1. ZnGa4As4S [#160]: GGA-PBEsol calculated Eg (direct) 0.504 eV
2. ordered W0.5Mo0.5Se2 [#8], at p = 2 GPa: GLLB-SC calculated Eg (direct) 1.683 eV [measured: W0.5Mo0.5Se2 (alloy, P63/mmc) at ambient pressure: smallest direct gap = 1.56 eV (optical absorption at room temperature)]
3. YScInN3 [#156], (0001) plane strained biaxially by -1%: DD-RSH-CAM calculated Eg (direct) 3.156 eV
4. InAl2B2N5 [Imm2], +3% uniaxial strain along [001], other dimensions held: GGA-PBEsol calculated Eg (direct) 1.934 eV
5. ordered Ga0.5Al0.5BN2 [#160], at p = 3 GPa: HSE06 hybrid DFT calculated Eg (direct) 5.098 eV
6. ordered In0.4Ga0.2Al0.4Sb [#160]: r2SCAN+D3(BJ)-ATM calculated Eg (direct) 0.285 eV
7. BeZnGe2Sb3P [#1], cell parameters taken from BeZnSi2Sb3P: HISS calculated Eg (direct) 1.199 eV
8. ordered Mg0.25Cd0.25Hg0.5Se [#121], -0.8% axial strain in the [100] direction: GGA-PBEsol calculated Eg (direct) 0.165 eV
9. LiSn2Cl5 [#1]: DD-r2SCANH+SOC calculated Eg (direct) 4.276 eV
10. Fr2NaInF6 [#225]: RS-DDH+SOC calculated Eg (direct) 8.873 eV
11. CuFe2IO6 [#146]: HSE06 hybrid DFT calculated Eg (direct) 2.340 eV, max. atomic spin moment ms 4.048 μ_B
12. Cd2Mg3S2Te3 [R3m]: r2SCAN meta-GGA calculated Eg (direct) 1.093 eV
13. KNa2CaH5 [#71]: PBE0-1/3 calculated Eg (direct) 5.593 eV
14. Ga2Se2Te [#109], +1% axial strain in the [001] direction: HSE06 hybrid DFT calculated Eg (direct) 2.623 eV, strain energy 0.357 meV/atom, uniaxial stress σ (positive in tension) 0.387 GPa
15. InGeS3 [#162]: HSE06+D3(BJ) calculated Eg (direct) 2.311 eV
16. Ga4PAsSb2 [Pmm2], +1.5% uniaxial strain along [010], other dimensions held: B3PW91 calculated Eg (direct) 0.975 eV